C18H18O6Zn (C2): calculated and measured properties

### Volume
| source | value | notes |
|---|---|---|
| r2SCAN+rVV10 | 9.14 Å³/atom | calculated |
| lab | 9.98 Å³/atom | 299 K, diffraction |